Relaxed structures from a DFT study of Co on Nb's site in Nb2O5 (C2/c)

They can include metastable forms and reference structures, such as a clean host or a free molecule. Learned potentials proposed many of the starting structures, and made any amorphous part.

A periodic cell (CoNb47O120, charge -2), relaxed in r2SCAN:
168
Lattice="-12.7944 0 -0.0595 -3.5454 7.3394 -10.813 -3.5454 -7.3394 -10.813" pbc="T T T"
O -17.425 -0.328 -20.978
O -7.305 0.535 -20.258
O -10.213 -0.377 -19.632
O -12.77 0.275 -19.102
O -15.611 -0.29 -18.745
O -18.153 0.384 -18.356
O -11.755 -2.088 -18.262
Nb -9.957 -1.157 -17.614
Nb -6.372 -1.152 -17.62
O -8.165 -0.449 -17.592
Nb -12.787 1.248 -17.558
Nb -16.353 1.269 -17.642
O -14.573 1.993 -17.606
O -17.379 -2.073 -16.992
O -17.371 2.808 -16.969
O -10.972 0.363 -16.916
O -7.092 -2.713 -16.43
O -13.481 -0.281 -16.377
O -7.102 2.153 -16.425
O -9.952 -2.173 -16.085
O -16.373 0.282 -16.103
O -9.94 2.709 -16.04
O -12.468 -2.829 -15.572
O -6.084 -0.359 -15.554
O -12.476 2.109 -15.526
O -8.867 -4.448 -14.92
Nb -10.648 -3.712 -14.911
Nb -7.089 -3.703 -14.903
O -15.299 -2.001 -14.941
Nb -17.073 -1.26 -14.94
Nb -13.499 -1.327 -14.851
O -8.894 0.457 -14.877
Nb -10.694 1.181 -14.858
Nb -7.112 1.175 -14.884
O -15.286 2.907 -14.898
Nb -17.077 3.62 -14.932
Nb -13.511 3.669 -14.854
O -5.291 -2.805 -14.229
O -11.699 -0.368 -14.233
O -5.302 2.077 -14.217
O -11.674 4.527 -14.217
O -14.194 -4.667 -13.725
O -7.822 -2.183 -13.726
O -14.228 0.26 -13.73
O -7.817 2.728 -13.72
O -14.182 5.18 -13.665
O -17.047 -5.168 -13.408
O -10.636 -2.753 -13.367
O -17.067 -0.282 -13.401
O -17.063 4.6 -13.39
O -10.663 2.167 -13.328
O -6.771 -4.536 -12.858
O -13.179 -2.127 -12.864
O -6.806 0.349 -12.839
O -13.182 2.8 -12.838
O -6.785 5.249 -12.84
Nb -11.34 -6.071 -12.208
Nb -7.772 -6.07 -12.17
O -9.554 -5.343 -12.208
Nb -4.978 -3.61 -12.171
O -15.992 -2.911 -12.213
Nb -11.485 -1.272 -12.19
Nb -7.872 -1.19 -12.189
O -9.643 -0.513 -12.215
Nb -14.212 1.252 -12.205
Nb -5.001 1.25 -12.172
O -16.004 1.972 -12.214
Nb -11.389 3.726 -12.169
Nb -7.811 3.712 -12.181
O -9.594 4.435 -12.181
Nb -4.98 6.144 -12.179
Nb -14.218 6.245 -12.134
Nb -14.301 -3.879 -12.032
O -12.334 -4.531 -11.534
O -6.009 -2.084 -11.517
O -12.412 0.346 -11.528
O -6.009 2.802 -11.521
O -12.403 5.259 -11.528
O -14.876 -5.243 -10.951
O -8.522 -2.739 -11.012
O -14.93 -0.286 -11.043
O -8.529 2.153 -11.032
O -14.934 4.628 -11.038
O -8.504 7.066 -11.021
O -11.326 -7.041 -10.67
O -4.967 -4.613 -10.648
O -11.371 -2.187 -10.622
O -4.983 0.27 -10.637
O -11.373 2.723 -10.645
O -4.968 5.17 -10.635
O -7.479 -5.261 -10.152
O -13.884 -2.822 -10.157
O -13.899 2.077 -10.165
O -7.508 -0.373 -10.149
O -7.502 4.527 -10.142
Nb -5.496 -6.219 -9.483
O -10.292 -4.466 -9.477
Nb -12.082 -3.766 -9.486
Nb -8.488 -3.769 -9.495
O -3.913 -2.005 -9.47
Nb -14.919 -1.29 -9.518
Nb -5.706 -1.288 -9.484
O -10.305 0.447 -9.491
Nb -12.092 1.163 -9.506
Nb -8.521 1.172 -9.493
O -3.915 2.902 -9.475
Nb -14.919 3.623 -9.524
Nb -5.703 3.631 -9.471
O -10.321 5.414 -9.518
Nb -12.176 6.144 -9.511
Nb -8.538 6.086 -9.483
Co -14.796 -6.118 -9.309
O -13.109 -5.299 -8.873
O -13.111 -0.378 -8.851
O -6.716 -2.821 -8.822
O -6.717 2.074 -8.832
O -13.122 4.533 -8.845
O -2.758 -4.674 -8.335
O -9.229 -2.193 -8.312
O -2.838 0.267 -8.303
O -9.237 2.725 -8.342
O -2.864 5.167 -8.308
O -12.094 -2.763 -7.951
O -5.692 -0.288 -7.956
O -12.094 2.161 -7.973
O -5.659 -5.179 -7.948
O -5.684 4.594 -7.93
O -14.61 -2.096 -7.489
O -8.209 0.354 -7.454
O -14.614 2.808 -7.48
O -8.214 -4.556 -7.43
Nb -6.386 -3.69 -6.789
Nb -2.826 -3.683 -6.825
O -4.611 -2.932 -6.798
Nb -12.797 -1.205 -6.814
Nb -9.211 -1.208 -6.79
O -11.014 -0.485 -6.809
Nb -6.405 1.253 -6.787
Nb -2.828 1.257 -6.771
O -4.617 1.978 -6.788
Nb -12.804 3.72 -6.826
Nb -9.23 3.705 -6.802
O -11.014 4.431 -6.808
O -13.824 0.349 -6.166
O -7.42 -2.112 -6.128
O -7.425 2.798 -6.147
O -9.96 -2.712 -5.593
O -3.56 -0.28 -5.608
O -9.946 2.161 -5.648
O -12.799 -2.173 -5.266
O -6.388 0.271 -5.254
O -12.805 2.726 -5.293
O -2.53 -2.817 -4.736
O -8.909 -0.357 -4.739
O -2.523 2.082 -4.735
O -5.333 -1.992 -4.085
Nb -7.131 -1.271 -4.089
Nb -3.55 -1.276 -4.081
O -11.729 0.45 -4.126
Nb -13.513 1.177 -4.121
Nb -9.951 1.21 -4.086
O -1.737 -0.37 -3.409
O -8.115 2.079 -3.448
O -4.234 0.264 -2.889
O -7.084 -0.285 -2.555
O -9.602 0.365 -2.051
O -12.463 -0.436 -1.446
O -2.416 0.36 -0.687

A periodic cell (CoNb47O120, atomic moments summing to 1.8 μB), relaxed in r2SCAN:
168
Lattice="-12.7944 0 -0.0595 -3.5454 7.3394 -10.813 -3.5454 -7.3394 -10.813" pbc="T T T"
O -17.462 -0.319 -20.932
O -7.282 0.496 -20.211
O -10.207 -0.37 -19.632
O -12.754 0.311 -19.136
O -15.616 -0.29 -18.732
O -18.152 0.403 -18.384
O -11.762 -2.073 -18.26
Nb -9.961 -1.159 -17.599
Nb -6.376 -1.154 -17.613
O -8.167 -0.449 -17.583
Nb -16.332 1.279 -17.627
Nb -12.764 1.296 -17.604
O -14.565 2.021 -17.635
O -17.378 -2.063 -16.988
O -17.372 2.809 -16.967
O -10.986 0.375 -16.928
O -13.516 -0.253 -16.463
O -7.088 -2.708 -16.421
O -7.107 2.162 -16.424
O -9.956 -2.158 -16.065
O -16.364 0.29 -16.096
O -9.939 2.728 -16.054
O -12.471 -2.785 -15.565
O -6.075 -0.347 -15.555
O -12.477 2.115 -15.547
O -8.876 -4.418 -14.893
Nb -10.661 -3.699 -14.898
Nb -7.081 -3.702 -14.898
O -15.279 -1.972 -14.923
Nb -17.071 -1.258 -14.929
Nb -13.494 -1.238 -14.937
O -8.894 0.473 -14.875
Nb -10.681 1.213 -14.877
Nb -7.104 1.185 -14.884
O -15.281 2.912 -14.906
Nb -17.07 3.629 -14.925
Nb -13.507 3.667 -14.869
O -5.278 -2.808 -14.213
O -11.693 -0.355 -14.226
O -5.296 2.087 -14.212
O -11.682 4.542 -14.218
O -14.205 0.289 -13.753
O -14.229 -4.663 -13.665
O -7.803 -2.165 -13.722
O -7.813 2.73 -13.713
O -14.199 5.188 -13.678
O -17.048 -5.181 -13.393
O -10.667 -2.709 -13.358
O -17.057 -0.277 -13.393
O -17.058 4.613 -13.389
O -10.667 2.184 -13.34
O -13.203 -2.084 -12.884
O -6.766 -4.533 -12.838
O -6.779 0.357 -12.837
O -13.181 2.815 -12.843
O -6.783 5.253 -12.836
Nb -11.345 -6.099 -12.202
Nb -7.782 -6.075 -12.159
O -9.573 -5.341 -12.193
Nb -4.975 -3.656 -12.157
Nb -14.135 -3.582 -12.196
O -15.963 -2.98 -12.159
Nb -11.342 -1.162 -12.196
Nb -7.781 -1.198 -12.179
O -9.573 -0.45 -12.163
Nb -14.2 1.263 -12.21
Nb -4.984 1.269 -12.164
O -15.986 1.984 -12.214
Nb -11.393 3.742 -12.166
Nb -7.811 3.715 -12.177
O -9.597 4.442 -12.176
Nb -4.985 6.149 -12.167
Nb -14.234 6.219 -12.145
O -12.446 -4.574 -11.518
O -5.986 -2.097 -11.512
O -12.391 0.36 -11.547
O -6.004 2.809 -11.513
O -12.415 5.277 -11.513
O -14.907 -0.299 -11.056
O -8.513 -2.729 -11.027
O -8.524 2.168 -11.016
O -14.936 4.63 -11.029
O -8.51 7.071 -11.017
O -14.888 -5.325 -10.781
O -11.346 -7.038 -10.651
O -11.412 -2.197 -10.686
O -4.927 -4.648 -10.628
O -4.969 0.276 -10.634
O -11.377 2.733 -10.647
O -4.968 5.178 -10.624
O -13.921 -2.862 -10.161
O -13.897 2.075 -10.169
O -7.455 -5.251 -10.138
O -7.486 -0.363 -10.136
O -7.501 4.536 -10.136
Nb -5.508 -6.226 -9.453
O -10.294 -4.441 -9.504
Nb -8.479 -3.751 -9.508
Nb -12.085 -3.747 -9.5
O -3.904 -1.996 -9.457
Nb -14.917 -1.273 -9.513
Nb -5.69 -1.26 -9.463
O -10.303 0.455 -9.495
Nb -12.088 1.18 -9.493
Nb -8.514 1.178 -9.484
O -3.915 2.905 -9.463
Nb -14.92 3.615 -9.517
Nb -5.702 3.638 -9.461
O -10.327 5.418 -9.505
Nb -12.172 6.133 -9.489
Nb -8.539 6.083 -9.48
Co -14.81 -6.109 -9.322
O -13.122 -5.307 -8.86
O -13.108 -0.376 -8.858
O -6.708 -2.807 -8.823
O -6.718 2.084 -8.815
O -13.122 4.529 -8.839
O -2.778 -4.687 -8.322
O -9.23 -2.178 -8.33
O -2.836 0.273 -8.304
O -9.242 2.723 -8.322
O -2.86 5.165 -8.295
O -12.094 -2.752 -7.971
O -12.092 2.163 -7.96
O -5.66 -5.172 -7.945
O -5.682 -0.279 -7.928
O -5.692 4.604 -7.92
O -14.605 -2.101 -7.488
O -14.614 2.808 -7.475
O -8.199 -4.516 -7.446
O -8.206 0.361 -7.442
Nb -2.816 -3.67 -6.803
Nb -6.376 -3.647 -6.792
O -4.597 -2.916 -6.793
Nb -12.798 -1.191 -6.812
Nb -9.218 -1.203 -6.803
O -11.014 -0.476 -6.812
Nb -6.411 1.268 -6.771
Nb -2.835 1.262 -6.768
O -4.62 1.987 -6.771
Nb -12.808 3.726 -6.813
Nb -9.234 3.715 -6.792
O -11.019 4.44 -6.798
O -13.827 0.352 -6.163
O -7.417 -2.093 -6.118
O -7.433 2.814 -6.12
O -9.955 -2.706 -5.603
O -3.56 -0.276 -5.601
O -9.956 2.193 -5.601
O -12.796 -2.172 -5.273
O -12.813 2.733 -5.279
O -6.399 0.284 -5.236
O -2.529 -2.814 -4.748
O -8.919 -0.35 -4.737
O -2.527 2.082 -4.729
O -5.331 -1.988 -4.072
Nb -7.117 -1.273 -4.089
Nb -3.539 -1.267 -4.074
O -11.73 0.456 -4.117
Nb -13.514 1.179 -4.12
Nb -9.941 1.18 -4.082
O -1.74 -0.368 -3.407
O -8.143 2.106 -3.421
O -4.24 0.272 -2.881
O -7.109 -0.279 -2.545
O -9.63 0.371 -2.035
O -12.467 -0.42 -1.418
O -2.422 0.362 -0.671

A periodic cell (CoNb47O120, charge +2, atomic moments summing to 3.7 μB), relaxed in r2SCAN with forces of up to 0.29 eV/Å left:
168
Lattice="-12.7944 0 -0.0595 -3.5454 7.3394 -10.813 -3.5454 -7.3394 -10.813" pbc="T T T"
O -17.393 -0.228 -20.849
O -7.475 0.41 -20.451
Co -18.117 1.156 -19.959
O -10.229 -0.37 -19.644
O -12.735 0.309 -19.165
O -15.554 -0.29 -18.697
O -11.74 -2.068 -18.257
O -18.071 0.341 -18.237
Nb -9.931 -1.182 -17.58
O -8.14 -0.443 -17.617
Nb -12.712 1.287 -17.627
O -14.494 2.038 -17.579
Nb -6.372 -1.199 -17.545
Nb -16.239 1.259 -17.536
O -17.322 2.79 -16.96
O -17.351 -2.093 -16.932
O -10.953 0.379 -16.939
O -13.495 -0.257 -16.504
O -7.092 -2.726 -16.403
O -7.071 2.14 -16.442
O -9.925 2.753 -16.057
O -9.922 -2.153 -16.045
O -16.288 0.278 -16.008
O -12.45 -2.767 -15.56
O -12.444 2.104 -15.562
O -6.042 -0.365 -15.516
Nb -13.481 -1.207 -14.962
O -8.883 -4.422 -14.87
Nb -10.672 -3.699 -14.878
Nb -7.093 -3.722 -14.868
O -15.248 -1.985 -14.872
Nb -17.047 -1.279 -14.889
O -8.861 0.469 -14.885
Nb -10.637 1.224 -14.885
Nb -7.072 1.185 -14.886
O -15.261 2.916 -14.912
Nb -17.05 3.628 -14.923
Nb -13.471 3.632 -14.911
O -5.273 -2.831 -14.181
O -11.666 -0.337 -14.237
O -5.273 2.083 -14.21
O -11.693 4.561 -14.227
O -14.184 0.323 -13.779
O -14.243 -4.636 -13.652
O -7.789 -2.153 -13.717
O -7.803 2.727 -13.733
O -14.219 5.181 -13.734
O -17.073 -5.204 -13.359
O -10.658 -2.687 -13.356
O -17.045 -0.297 -13.353
O -17.079 4.614 -13.393
O -10.654 2.199 -13.35
O -13.175 -2.006 -12.926
O -13.174 2.835 -12.856
O -6.802 5.254 -12.862
O -6.807 -4.541 -12.825
O -6.758 0.378 -12.836
Nb -11.399 -6.106 -12.174
Nb -7.851 -6.101 -12.249
O -9.64 -5.343 -12.192
Nb -4.983 -3.643 -12.163
Nb -14.09 -3.471 -12.246
Nb -7.745 -1.167 -12.188
Nb -11.296 -1.103 -12.221
O -9.541 -0.406 -12.163
Nb -14.184 1.278 -12.223
Nb -4.959 1.284 -12.159
O -15.967 2.003 -12.214
Nb -11.387 3.749 -12.171
Nb -7.811 3.705 -12.195
O -9.591 4.448 -12.188
Nb -14.223 6.151 -12.21
Nb -5.02 6.158 -12.181
O -15.958 -3.034 -12.104
O -12.377 0.385 -11.56
O -12.583 -4.617 -11.484
O -5.988 -2.081 -11.511
O -5.996 2.817 -11.517
O -12.417 5.29 -11.493
O -14.891 -0.304 -11.076
O -8.535 -2.688 -11.025
O -8.522 2.179 -11.018
O -14.92 4.678 -10.995
O -8.531 7.067 -11.031
O -11.432 -2.182 -10.729
O -11.37 2.745 -10.652
O -11.375 -7.061 -10.622
O -5.013 -4.618 -10.612
O -4.961 0.297 -10.62
O -4.986 5.194 -10.634
O -15.886 -6.177 -10.388
O -13.963 -2.894 -10.175
O -13.889 2.097 -10.171
O -7.583 -5.228 -10.123
O -7.481 -0.345 -10.128
O -7.49 4.535 -10.147
Nb -5.948 -6.045 -9.497
O -10.31 -4.404 -9.513
Nb -12.094 -3.681 -9.512
O -3.903 -1.982 -9.457
Nb -14.922 -1.252 -9.519
Nb -5.683 -1.229 -9.455
O -10.302 0.465 -9.5
Nb -12.088 1.194 -9.495
Nb -8.516 1.195 -9.484
O -3.901 2.917 -9.463
Nb -14.913 3.629 -9.495
Nb -5.693 3.637 -9.469
O -10.285 5.338 -9.478
Nb -8.513 6.066 -9.498
Nb -8.574 -3.582 -9.447
Nb -12.064 6.079 -9.428
O -13.109 -0.368 -8.866
O -12.987 -5.297 -8.799
O -6.713 -2.784 -8.817
O -6.711 2.098 -8.808
O -13.108 4.551 -8.821
O -15.458 -4.765 -8.372
O -9.262 -2.109 -8.311
O -2.835 0.284 -8.312
O -9.233 2.731 -8.312
O -2.831 5.183 -8.279
O -12.073 -2.706 -7.979
O -12.087 2.168 -7.956
O -5.698 -5.183 -7.927
O -5.683 -0.27 -7.909
O -5.678 4.62 -7.932
O -14.595 -2.119 -7.496
O -14.605 2.816 -7.471
O -8.183 -4.485 -7.45
O -8.21 0.385 -7.424
Nb -2.782 -3.693 -6.8
Nb -6.389 -3.579 -6.765
O -4.569 -2.958 -6.833
Nb -12.813 -1.172 -6.805
O -11.028 -0.428 -6.791
Nb -6.404 1.286 -6.757
Nb -2.837 1.269 -6.768
O -4.615 2.004 -6.76
Nb -12.793 3.705 -6.777
Nb -9.223 3.728 -6.786
O -11.013 4.443 -6.78
Nb -9.247 -1.123 -6.743
O -13.834 0.362 -6.16
O -7.419 -2.053 -6.111
O -7.428 2.827 -6.103
O -9.94 -2.694 -5.616
O -3.559 -0.294 -5.632
O -9.954 2.209 -5.588
O -12.799 -2.161 -5.277
O -6.408 0.307 -5.217
O -12.801 2.72 -5.245
O -2.523 -2.84 -4.777
O -8.93 -0.328 -4.733
O -2.532 2.079 -4.719
O -5.344 -1.991 -4.097
Nb -3.541 -1.297 -4.112
Nb -7.117 -1.246 -4.069
O -11.738 0.459 -4.107
Nb -13.525 1.173 -4.098
Nb -9.966 1.214 -4.063
O -1.776 -0.373 -3.428
O -8.163 2.121 -3.384
O -4.312 0.274 -2.963
O -7.135 -0.274 -2.513
O -9.657 0.362 -2.029
O -12.471 -0.475 -1.457
O -2.503 0.374 -0.739

A periodic cell (CoNb47O120, charge +4, atomic moments summing to 1.9 μB), relaxed in r2SCAN with forces of up to 0.20 eV/Å left:
168
Lattice="-12.7944 0 -0.0595 -3.5454 7.3394 -10.813 -3.5454 -7.3394 -10.813" pbc="T T T"
O -17.39 -0.397 -20.877
O -7.492 0.394 -20.24
Co -18.715 -0.064 -19.877
O -10.251 -0.358 -19.619
O -12.768 0.301 -19.163
O -15.622 -0.258 -18.779
O -11.726 -2.085 -18.237
O -18.161 0.274 -18.228
Nb -9.955 -1.188 -17.559
Nb -16.311 1.219 -17.575
Nb -12.759 1.281 -17.637
O -14.57 2 -17.645
O -8.141 -0.475 -17.512
Nb -6.471 -1.359 -17.274
O -17.358 2.768 -16.956
O -17.347 -2.12 -16.902
O -10.966 0.374 -16.936
O -13.498 -0.261 -16.503
O -7.081 2.131 -16.465
O -7.133 -2.889 -16.417
O -9.908 2.764 -16.054
O -9.92 -2.168 -16.025
O -16.314 0.251 -16.046
O -12.44 2.093 -15.579
O -12.439 -2.779 -15.543
O -6.06 -0.382 -15.55
Nb -13.468 -1.214 -14.96
Nb -10.678 -3.693 -14.863
O -15.226 -2.01 -14.859
Nb -17.01 -1.311 -14.878
O -8.849 0.474 -14.883
Nb -10.615 1.233 -14.919
Nb -7.081 1.253 -14.872
O -15.229 2.894 -14.911
Nb -16.987 3.62 -14.915
Nb -13.433 3.635 -14.926
O -8.879 -4.466 -14.841
Nb -7.101 -3.846 -14.735
O -5.264 -2.833 -14.176
O -11.644 -0.347 -14.234
O -5.262 2.09 -14.226
O -11.674 4.554 -14.231
O -14.169 0.317 -13.791
O -14.221 5.179 -13.775
O -7.776 -2.16 -13.748
O -7.788 2.749 -13.741
O -14.209 -4.66 -13.634
O -17.049 -5.196 -13.363
O -17.033 -0.292 -13.37
O -10.637 2.184 -13.364
O -17.035 4.629 -13.4
O -10.643 -2.696 -13.332
O -13.152 -2.02 -12.921
O -6.743 0.362 -12.85
O -13.154 2.834 -12.863
O -6.786 -4.546 -12.809
O -6.764 5.261 -12.849
Nb -11.257 -1.041 -12.278
Nb -11.378 -6.105 -12.162
O -9.607 -5.352 -12.151
Nb -4.913 -3.652 -12.152
Nb -14.056 -3.487 -12.237
Nb -7.699 -1.2 -12.2
O -9.508 -0.403 -12.163
Nb -14.184 1.286 -12.246
Nb -4.952 1.277 -12.16
O -15.963 2.009 -12.224
Nb -11.355 3.721 -12.185
Nb -7.777 3.73 -12.178
O -9.564 4.44 -12.189
Nb -14.193 6.123 -12.242
Nb -4.953 6.167 -12.163
Nb -7.83 -6.122 -12.142
O -15.92 -3.005 -12.112
O -12.355 0.399 -11.562
O -12.521 -4.592 -11.468
O -5.968 -2.103 -11.521
O -5.969 2.817 -11.512
O -12.373 5.278 -11.497
O -14.883 -0.275 -11.089
O -8.516 -2.716 -11.035
O -8.491 2.176 -11.026
O -14.882 4.645 -11.024
O -8.533 7.035 -11.025
O -11.372 -2.109 -10.709
O -11.375 -7.081 -10.616
O -4.927 -4.644 -10.611
O -4.948 0.298 -10.621
O -11.353 2.739 -10.649
O -4.946 5.175 -10.635
O -13.921 -2.835 -10.191
O -13.886 2.103 -10.185
O -7.494 -5.251 -10.129
O -7.457 -0.358 -10.138
O -7.455 4.533 -10.148
Nb -12.011 -3.534 -9.588
Nb -5.728 -6.104 -9.467
O -10.316 -4.425 -9.511
Nb -8.515 -3.666 -9.488
O -3.882 -1.965 -9.476
Nb -14.913 -1.222 -9.534
Nb -5.672 -1.236 -9.451
O -10.267 0.461 -9.478
Nb -12.034 1.174 -9.499
Nb -8.465 1.196 -9.494
Nb -14.819 3.621 -9.505
Nb -5.643 3.638 -9.455
Nb -11.958 6.023 -9.463
Nb -8.433 6.068 -9.466
O -3.838 2.985 -9.391
O -10.218 5.291 -9.427
O -14.61 -5.282 -9.282
O -13.086 -0.362 -8.866
O -13.258 -5.167 -8.797
O -6.695 -2.808 -8.827
O -6.681 2.096 -8.81
O -13.079 4.542 -8.813
O -15.5 -4.589 -8.5
O -15.533 5.554 -8.466
O -9.221 -2.151 -8.324
O -2.805 0.313 -8.305
O -9.216 2.717 -8.311
O -12.065 -2.696 -7.978
O -12.101 2.166 -7.962
O -5.673 -5.193 -7.91
O -5.658 -0.287 -7.901
O -5.651 4.641 -7.929
O -14.589 -2.081 -7.486
O -14.636 2.901 -7.461
O -8.17 -4.51 -7.442
O -8.177 0.37 -7.431
O -4.544 -2.987 -6.879
Nb -6.411 -3.597 -6.783
Nb -12.775 -1.152 -6.805
Nb -9.213 -1.153 -6.784
O -10.996 -0.431 -6.791
Nb -6.393 1.272 -6.752
Nb -2.818 1.293 -6.765
O -4.601 1.988 -6.759
Nb -12.761 3.697 -6.771
Nb -9.208 3.697 -6.782
O -10.996 4.446 -6.774
Nb -2.762 -3.556 -6.642
O -13.811 0.378 -6.156
O -7.389 -2.061 -6.118
O -7.413 2.817 -6.093
O -9.913 -2.712 -5.64
O -3.535 -0.275 -5.61
O -9.94 2.195 -5.58
O -12.799 -2.177 -5.291
O -6.379 0.301 -5.207
O -12.772 2.701 -5.243
O -2.527 -2.823 -4.784
O -8.899 -0.342 -4.732
O -2.518 2.058 -4.694
O -5.313 -1.978 -4.092
Nb -7.098 -1.237 -4.061
Nb -3.546 -1.215 -4.054
O -11.703 0.426 -4.078
Nb -13.471 1.161 -4.097
Nb -9.93 1.192 -4.058
O -1.731 -0.371 -3.406
O -8.139 2.11 -3.368
O -4.277 0.299 -2.914
O -7.099 -0.27 -2.505
O -9.617 0.343 -2.015
O -12.413 -0.439 -1.365
O -2.462 0.354 -0.705

A periodic cell (CoNb47O120, charge -3, atomic moments summing to 3 μB), relaxed in r2SCAN:
168
Lattice="-12.7944 0 -0.0595 -3.5454 7.3394 -10.813 -3.5454 -7.3394 -10.813" pbc="T T T"
O -7.462 0.422 -20.269
O -10.267 -0.383 -19.611
O -12.804 0.264 -19.101
O -15.63 -0.296 -18.748
O -11.768 -2.098 -18.257
O -18.156 0.34 -18.234
Nb -9.968 -1.156 -17.61
Nb -6.386 -1.167 -17.598
O -8.181 -0.457 -17.574
Nb -16.379 1.261 -17.63
Nb -12.803 1.251 -17.56
O -14.583 1.978 -17.572
O -17.382 -2.097 -16.966
O -17.382 2.811 -16.95
O -10.978 0.364 -16.922
O -7.102 -2.732 -16.419
O -13.482 -0.287 -16.382
O -7.107 2.152 -16.409
O -9.967 -2.18 -16.081
O -16.368 0.276 -16.075
O -9.949 2.715 -16.031
O -12.475 -2.841 -15.571
O -6.097 -0.378 -15.523
O -12.479 2.099 -15.527
O -8.87 -4.455 -14.909
Nb -10.652 -3.715 -14.905
Nb -7.092 -3.708 -14.885
O -15.298 -2.008 -14.932
Nb -17.071 -1.26 -14.929
Nb -13.498 -1.328 -14.855
O -8.896 0.454 -14.882
Nb -10.697 1.183 -14.868
Nb -7.116 1.166 -14.875
O -15.296 2.902 -14.889
Nb -17.088 3.623 -14.912
Nb -13.523 3.662 -14.856
O -11.697 -0.364 -14.251
O -5.297 -2.812 -14.216
O -5.301 2.07 -14.205
O -11.668 4.506 -14.225
O -14.171 -4.617 -13.794
O -7.827 -2.185 -13.719
O -14.235 0.259 -13.727
O -7.813 2.724 -13.71
O -14.17 5.157 -13.679
O -17.053 -5.168 -13.397
O -10.633 -2.754 -13.364
O -17.071 -0.29 -13.384
O -17.07 4.599 -13.368
O -10.655 2.148 -13.324
O -13.162 -2.089 -12.884
O -6.784 -4.538 -12.843
O -6.809 0.35 -12.827
O -13.178 2.783 -12.84
O -6.793 5.255 -12.82
Nb -11.366 -6.073 -12.202
Nb -7.804 -6.065 -12.166
O -9.582 -5.34 -12.212
Nb -4.986 -3.61 -12.161
O -16.012 -2.875 -12.227
Nb -11.483 -1.261 -12.189
Nb -7.881 -1.189 -12.182
O -9.637 -0.494 -12.225
Nb -14.215 1.247 -12.2
Nb -5.005 1.244 -12.164
O -16.009 1.966 -12.207
Nb -11.382 3.703 -12.173
Nb -7.81 3.709 -12.172
O -9.59 4.428 -12.179
Nb -4.989 6.152 -12.159
Nb -14.321 -3.855 -12.077
Nb -14.213 6.227 -12.134
O -12.381 5.228 -11.559
O -12.354 -4.529 -11.534
O -6.017 -2.085 -11.508
O -12.416 0.354 -11.523
O -6.013 2.797 -11.512
O -14.93 -5.238 -11.111
O -14.941 4.589 -11.059
O -8.537 -2.726 -11.005
O -14.929 -0.289 -11.029
O -8.534 2.151 -11.023
O -8.526 7.063 -11.018
O -11.339 -7.05 -10.666
O -4.987 -4.61 -10.636
O -11.367 -2.169 -10.629
O -4.989 0.268 -10.627
O -11.372 2.714 -10.635
O -4.978 5.157 -10.63
O -7.533 -5.255 -10.162
O -13.899 -2.829 -10.169
O -13.903 2.072 -10.155
O -13.844 6.9 -10.223
O -7.514 -0.372 -10.144
O -7.507 4.522 -10.134
Nb -5.573 -6.214 -9.481
O -10.307 -4.456 -9.477
Nb -12.111 -3.767 -9.475
Nb -8.518 -3.756 -9.483
O -3.92 -2 -9.465
Nb -14.918 -1.298 -9.505
Nb -5.712 -1.294 -9.479
O -10.309 0.442 -9.484
Nb -12.098 1.164 -9.499
Nb -8.528 1.168 -9.484
O -3.923 2.893 -9.464
Nb -14.93 3.623 -9.521
Nb -5.709 3.626 -9.464
O -10.32 5.376 -9.523
Nb -12.166 6.115 -9.504
Nb -8.551 6.082 -9.478
Co -14.864 -6.178 -9.389
O -13.068 -5.262 -8.803
O -6.73 -2.818 -8.816
O -13.12 -0.375 -8.846
O -6.723 2.071 -8.825
O -13.117 4.508 -8.839
O -2.85 -4.589 -8.333
O -9.248 -2.176 -8.31
O -2.849 0.266 -8.298
O -9.243 2.726 -8.345
O -2.845 5.156 -8.305
O -12.092 -2.732 -7.953
O -5.701 -0.29 -7.951
O -12.095 2.147 -7.959
O -5.688 -5.175 -7.92
O -5.688 4.595 -7.926
O -14.609 -2.084 -7.479
O -14.616 2.794 -7.467
O -8.242 -4.548 -7.432
O -8.215 0.356 -7.448
Nb -6.382 -3.69 -6.787
Nb -2.839 -3.676 -6.813
O -4.633 -2.907 -6.758
Nb -12.797 -1.208 -6.802
Nb -9.215 -1.208 -6.777
O -11.018 -0.478 -6.787
Nb -6.408 1.247 -6.78
Nb -2.833 1.245 -6.761
O -4.621 1.973 -6.778
Nb -12.814 3.709 -6.814
Nb -9.238 3.698 -6.798
O -11.022 4.423 -6.802
O -13.83 0.348 -6.152
O -7.438 -2.109 -6.124
O -7.429 2.792 -6.145
O -9.948 2.138 -5.673
O -9.972 -2.721 -5.598
O -3.561 -0.285 -5.599
O -12.803 -2.175 -5.253
O -12.804 2.715 -5.28
O -6.391 0.265 -5.249
O -2.532 -2.804 -4.675
O -8.915 -0.36 -4.73
O -2.527 2.076 -4.719
O -5.343 -1.992 -4.067
Nb -7.147 -1.279 -4.083
Nb -3.564 -1.275 -4.063
O -11.736 0.446 -4.111
Nb -13.521 1.172 -4.108
Nb -9.963 1.22 -4.09
O -1.746 -0.367 -3.387
O -8.114 2.07 -3.448
O -4.253 0.268 -2.886
O -7.105 -0.294 -2.547
O -9.622 0.369 -2.056
O -12.461 -0.456 -1.441
O -2.453 0.358 -0.685
